Q: What does DFT (r2SCAN) give for a (001)-oriented As2 W7 surface (I4/mmm)?
A: The work function is 4.39 eV.

Q: What does DFT (r2SCAN) give for a (110)-oriented Hf1 Pt2 Sc1 surface (Fm-3m)?
A: The work function is 3.75 eV.

Task: estimate the DFT-PBEsol result for a (421)-oriented Hg4 Pd1 Pt3 surface (P4/mmm).
Answer: work function 4.82 eV

Task: estimate the DFT (r2SCAN) result for a (201)-oriented Er1 Ni1 Sc1 surface (Pnma) (spin polarisation off).
Answer: work function 2.92 eV

As measured, Ir1 Te2 (P-3m1) has a work function of 5.3 eV (single crystal, (001) face, 298 K, photoemission secondary-electron edge).
Task: estimate the r2SCAN+rVV10 result for a (100)-oriented Ir1 Te2 surface (Pa-3).
Answer: work function 4.64 eV

Q: What does DFT (r2SCAN) give for a (01-11)-oriented Ca3 O4 Zr4 surface (P-3m1)?
A: The work function is 2.95 eV.

Q: What does DFT (r2SCAN) give for a (311)-oriented Fe2 Nb1 surface (Fd-3m)?
A: The work function is 4.23 eV.

Task: estimate the DFT (r2SCAN) result for a (102)-oriented B2 Co1 Ni1 surface (P2₁/m) (spin polarisation off).
Answer: work function 5.14 eV

Q: What does DFT (r2SCAN) give for a (0001)-oriented Bi1 Hf3 N2 surface (P6₃/mmc)?
A: The work function is 4.52 eV.

Q: What does DFT (r2SCAN) give for a (010)-oriented B8 Ga2 Sn2 Ti7 surface (Pmn2₁)?
A: The work function is 4.53 eV.

Task: estimate the DFT (r2SCAN) result for a (3-1-24)-oriented La7 N14 Na1 Zr6 surface (R-3).
Answer: work function 1.66 eV

Task: estimate the DFT (r2SCAN) result for a (301)-oriented B2 Mo3 surface (P4/mbm).
Answer: work function 4.50 eV